First-principles data

| compound | space group | method | volume [Å³/atom] | experiment |
|---|---|---|---|---|
| Sr2ZrTiO6 | Amm2 | r2SCAN | 13.3 | - |
| monoclinic barium bismuthate | C2/m | LDA | 15.9 | volume 16.35 Å³/atom (diffraction) |
| Cs2PtCl3Br3 | R3m | PBE | 35.5 | - |
| Ag3CrO4Cl | P4/nmm | LDA | 14.5 | volume 16.10 Å³/atom (293 K, diffraction) |
| NbW6 | C2/m | PET-OMat-S (machine-learned potential) | 16.4 | - |
| silver tantalate (AgTaO3) | R-3c | r2SCAN | 12.1 | AgTaO3 (R3c): volume 12.10 Å³/atom (diffraction) |
| SnSiGeC3 | Cm | PBEsol | 12.7 | - |
| germanium monosulfide (GeS) | R3m | SCAN | 20.3 | GeS (Pnma): volume 20.48 Å³/atom (diffraction) |